DFT results

According to DFT (PBEsol), LiAuTa₂O₆ [R3, #146] has an effective mass of electrons of 0.84 m₀.
According to DFT (PBEsol), Y2InVO7 [Cm] (remark: doubtful) has an effective mass of electrons of 4.59 m₀.
Experimentally, unstrained GaP (zincblende, F-43m) has an electron mass of 0.35 m_e (X minimum). According to RPBE+D3, zinc-blende GaP [F-43m] (+1.2% biaxial strain in the (001) plane) has an effective mass of electrons of 0.10 m₀.
At the DFT (PBEsol) level, ordered Sc₀.₅Ga₀.₁₂₅Al₀.₃₇₅N [Pm, #6] (+2% uniaxial strain along [100], other dimensions held) (remark: doubtful) shows an effective mass of electrons of 0.24 m₀.
At the DFT (PBEsol) level, Li2BiNbO6 [R3] (-1% biaxial strain in the (0001) plane) shows an effective mass of electrons of 0.75 m₀.
At the DFT-LDA level, InAlS₃ [P6₃/mmc, #194] shows an effective mass of electrons of 0.15 m₀.
According to PBEsol+D3(BJ), SrCdS₂O₈ [Amm2, #38] has an effective mass of electrons of 0.49 m₀.
At the revPBE level, Li₂CuW₂O₈ [P1̄, #2] shows an effective mass of electrons of 1.18 m₀.
When unstrained SrTiO3 (I4/mcm) is measured, the electron mass is 1.5 m_e (single crystal, quantum oscillations). At the DFT (PBE) level, SrTiO3 [I4/mcm] (on the lattice of SrZrO3) (remark: doubtful) shows an effective mass of electrons of 0.67 m₀.
At the DFT (PBE) level, HfPtSi [F4̄3m, #216] shows an effective mass of electrons of 1.03 m₀.
According to optB86b-vdW, CsBr [Pm3̄m, #221] (on the lattice of TlBr) has an effective mass of electrons of 0.46 m₀.
At the LAK level, cubic perovskite CsPbBr₃ shows an effective mass of electrons of 0.25 m₀.
According to mBJ, SnSi4C5 [Imm2] (+1% biaxial strain in the (001) plane) (remark: doubtful) has an effective mass of electrons of 0.36 m₀.
At the DFT (PBE) level, hexagonal InGaO₃ [P6₃/mmc, #194] (-4.5% biaxial strain in the (11-20) plane) shows an effective mass of electrons of 0.19 m₀.
According to DFT (PBE), Na₂CO₃ [C2/m, #12] has an effective mass of electrons of 0.61 m₀.
At the r2SCAN+D3(BJ) level, BiTeF [P6₃mc, #186] shows an effective mass of electrons of 0.29 m₀.
According to AM05, Sr2PbTiO6 [P4/mmm] has an effective mass of electrons of 0.20 m₀.
At the DFT (PBEsol) level, Y₂HfTiO₇ [Cm, #8] (remark: doubtful: the k-points may have missed a band edge, or a crossing of bands) shows an effective mass of electrons of 3.78 m₀.
According to DFT (r2SCAN), InGaAlP₃ [Cm, #8] (+1.6% biaxial strain in the (100) plane, other dimensions held) (remark: doubtful) has an effective mass of electrons of 0.26 m₀.
At the DFT (r2SCAN) level, ordered In₀.₈₇₅Al₀.₁₂₅P [P4̄2m, #111] shows an effective mass of electrons of 0.10 m₀.
At the DFT-LDA level, BaSrSnTiO₆ [Pmm2, #25] shows an effective mass of electrons of 0.61 m₀.
In the lab, unstrained ZnS (P63mc) shows an electron mass of 0.28 m_e (experimental value quoted from Madelung's 1992 compilation). At the SCAN level, wurtzite ZnS [P6₃mc, #186] (+1.5% biaxial strain in the (10-10) plane, other dimensions held) shows an effective mass of electrons of 0.19 m₀.
According to DFT-LDA, a two-dimensional structure of PbO (on the lattice of SnO) (remark: doubtful: it relaxed to a cell whose proportions differ from the given one's by over 8%) has an effective mass of electrons of 0.31 m₀.
At the RPBE level, SnAl₂HfO₆ [P4/mmm, #123] shows an effective mass of electrons of 0.50 m₀.
According to DFT (r2SCAN), LaYO3 [P3m1] has an effective mass of electrons of 1.19 m₀.
According to DFT (PBE), Ba₃Ti₂SnO₉ [Cmmm, #65] (+2.4% uniaxial strain along [100]) has an effective mass of electrons of 2.34 m₀.
At the GFN1-xTB (tight binding) level, B2NP [Pmm2] (at 1.5 GPa) shows an effective mass of electrons of 0.57 m₀.
According to DFT-LDA, ScN [P6₃/mmc, #194] (-1.5% biaxial strain in the (0001) plane) (remark: doubtful: the gap is so narrow that the bands may be inverted) has an effective mass of electrons of 0.30 m₀.
According to GLLB-SC, Zn6S5Se [P3m1] (+1.5% biaxial strain in the (0001) plane) has an effective mass of electrons of 0.19 m₀.
At the DFT (PBE) level, a two-dimensional structure of ordered In₀.₅Ga₀.₅Se (-1.5% biaxial strain in its plane) shows an effective mass of electrons of 0.16 m₀.
According to DFT-LDA, ScInAlN₃ [P3m1, #156] (-0.75% biaxial strain in the (10-10) plane) (remark: doubtful) has an effective mass of electrons of 0.52 m₀.
According to DFT-LDA, YAlGaN₃ [P3m1, #156] (on the lattice of YScGaN3) has an effective mass of electrons of 0.38 m₀.